DFT results

According to r2SCAN+rVV10, VAu$_7$ (Fm$\bar{3}$m, #225) has an average volume per atom of 17.1 Å3/atom.
According to DFT-LDA, Sr$_2$AgAl (Amm2, #38) has an average volume per atom of 30.2 Å3/atom.
According to DFT (PBEsol), BiOF (R$\bar{3}$m, #166) has an average volume per atom of 15.3 Å3/atom. Experimentally, BiOF (P4/nmm) has a volume of 14.57 Å³/atom (diffraction).
According to SCAN+rVV10, Cd2HgZnSe3S (Pmm2) (+2.4% biaxial strain in the (001) plane) has an average volume per atom of 26.2 Å3/atom.
At the mBEEF level, RhPtAl$_2$ (Cmmm, #65) shows an average volume per atom of 13.5 Å3/atom.
According to DFT (PBEsol), Cd2OSe (Fdd2) (remark: doubtful: it relaxed to a cell whose proportions differ from the given one's by over 8%) has an average volume per atom of 21.2 Å3/atom.
At the DFT (PBEsol) level, TaTi$_3$C$_4$ (Pm$\bar{3}$m, #221) shows an average volume per atom of 10.2 Å3/atom.
According to MACE-MPA-0 (machine-learned potential), GaSbO$_4$ (F$\bar{4}$3m, #216) has an average volume per atom of 26.3 Å3/atom.